First-principles data

1. beta-ZrSi, +1% biaxial strain in the (010) plane: MACE-MPA-0 (machine-learned potential) mean atomic volume 17.9 Å³ per atom [measured: unstrained ZrSi (Cmcm): volume = 17.49 Å³/atom (diffraction)]
2. In₄AsBi₃ (R3m, No. 160): HSE06 mean atomic volume 35.8 Å³ per atom
3. CoPd₃Ni₄ (P4/mmm, No. 123): PBEsol bulk modulus 216 GPa
4. Li₂RaSnSe₄ (I4̄2m, No. 121): PBEsol static dielectric constant κ 10.3